An atomically thin sheet of SnPb$_3$S$_2$Se$_2$ was studied in LDA (remark: doubtful), where its CBM depth below vacuum equals 3.57 eV.
GeSnO$_4$(010) surface (Cmmm) (thickness t = 6.6 Å) was studied in rev-vdW-DF2 (remark: doubtful: it includes the strain energy of another functional's geometry), where its surface energy γ equals 1.14 J m⁻².
Within SevenNet-0+D3(BJ) (machine-learned potential), Ga$_4$AlAs$_5$ (Cm) is found to have a bulk modulus B$_0$ of 66 GPa.
L10 NiPd was studied in PBEsol, where its direction-averaged ρλ equals 4.448 10⁻¹⁶ Ω m², its ρ$_{0λ}$ within the basal plane equals 4.414 10⁻¹⁶ Ω m² and its product of resistivity and electron mean free path along the c direction equals 4.519 10⁻¹⁶ Ω m².
Within r2SCAN+rVV10, O1-cobalt dioxide is found to have a mean density of states in a window of roughly ±0.2 eV centred on E$_F$ of 0.664 states/eV per atom, a Fermi-surface average of v$_F$ of 1.802 10⁵ m/s, a spin polarization around the Fermi energy of -94.83 % and a largest atomic spin magnetic moment of 0.700 μB.
An atomically thin sheet of indium monosulfide (R3m) (2 ML) was studied in HSE06@PBE, where its ionization energy equals 6.56 eV.
A sheet of 4H-SnS2 (P63mc) (4 layers) was studied in HSE06+D3(BJ), where its CBM depth below vacuum equals 5.13 eV. In the lab, SnS2 (P-3m1) shows an electron affinity of 4.24 eV.
Within PET-MAD-S 1.6 (machine-learned potential), a neutral N monovacancy (next to 5 Nb and 1 Zr) in ZrTa$_2$Nb$_3$N$_6$ (Cm) (36 atoms per supercell, pure elements as reference) is found to have a defect formation enthalpy ΔH$_f$ of 2.15 eV.
In3Al2NAs4 (R3m) was studied in PET-OMAD-S (machine-learned potential), where its Voigt–Reuss–Hill shear modulus equals 29.31 GPa, its Young's modulus (Voigt–Reuss–Hill average) equals 76.66 GPa, its Poisson's ratio (Voigt–Reuss–Hill average) equals 0.308, its Vickers hardness predicted by an empirical model equals 4.426 GPa, its v$_L$ (polycrystal) equals 4.565 km s⁻¹ and its S-wave velocity of the polycrystalline material equals 2.406 km s⁻¹.
Within PET-OMat-S (machine-learned potential), MnNiZn$_2$(110) surface (P4/mmm) (thickness t = 3.7 Å) is found to have a surface energy γ of 1.48 J m⁻².
Within r2SCAN+rVV10, a Sb-for-S substitution in Mg$_4$Se$_3$S (Pm$\bar{3}$m) (sublattice concentration 1/4) (remark: doubtful: it includes the strain energy of another functional's geometry) is found to have a substitution energy of 4.15 eV.
An In-for-Mg substitution (site 1 of 2) in Mg$_4$Ag$_5$Cd (P4/mmm) (In doping level: 25%) was studied in MS2, where its mean density of states in a window of roughly ±0.4 eV centred on E$_F$ equals 0.255 states/eV per atom.
Sn3SSeTe (P3m1) was studied in PBEsol, where its E$_{form}$ equals -0.39 eV/atom.
A neutral Pt-on-Mg antisite in LiMgPt4 (P-6) (36-atom cell, from the pure elements) was studied in PBE (remark: doubtful: it includes the strain energy of another functional's geometry), where its defect formation enthalpy ΔH$_f$ equals 1.63 eV.
A neutral C monovacancy in anti-CdI2-type CTa$_2$ (C-rich limit, 27-atom supercell) was studied in SevenNet-l3i5 (machine-learned potential), where its defect formation enthalpy ΔH$_f$ equals 2.33 eV.
MgZnO$_2$(110) surface (P4/mmm) (thickness t = 8.6 Å) was studied in HSE06, where its calculated band gap E$_g$ equals 2.79 eV. Experimentally, MgZnO2 (alloy, P63mc) has a band gap of 4.5 eV (film).
MnCoP (P$\bar{6}$2m) was studied in r2SCAN, where its net magnetization equals 1.04 μB per atom. In the lab, MnCoP (Pnma) shows a saturation moment per atom of 1.01 μB (powder, magnetization).
Within PBEsol, K$_4$ZnP$_2$ (R$\bar{3}$m) (at a (0001) biaxial strain of +1%) is found to have a calculated largest E$_g$ near the Fermi energy of 0.951 eV and a calculated energy of the lowest unoccupied state relative to the highest occupied state of 0.951 eV.
A neutral N vacancy (next to 2 Mo, 3 Ta and 1 W) in TaWMoN3 (Pmn21) (24-atom cell) was studied in PBEsol, where its mean density of states in a window of roughly ±0.4 eV centred on E$_F$ equals 0.398 states/eV per atom.
Within PBE, Fe$_2$GaN$_3$ (Imm2) is found to have a V/N of 10.3 Å³/atom.
Within rev-vdW-DF2, a Bi-for-Te substitution (next to 3 Zr) in ZrSnTe$_4$ (P$\bar{3}$m1) (Bi doping level: 6.25%) is found to have a mean density of states in a window of roughly ±0.4 eV centred on E$_F$ of 0.505 states/eV per atom.
A neutral Pt-on-W antisite in WPtS3Te (P3m1) (24-atom cell) was studied in rev-vdW-DF2, where its mean density of states in a window of roughly ±0.4 eV centred on E$_F$ equals 0.628 states/eV per atom.
Within PBE, NbMoB$_4$(11$\bar{2}$0) surface (P6/mmm) (thickness t = 9.2 Å) is found to have a mean density of states in a window of roughly ±0.2 eV centred on E$_F$ of 0.448 states/eV per atom.
Within HSE06@PBE, an atomically thin sheet of α-germanium selenide (Pnma) (2 ML) is found to have a CBM depth below vacuum of 3.32 eV. When GeSe (Pnma) is measured, the electron affinity is 4.27 eV (ionisation energy less the band gap).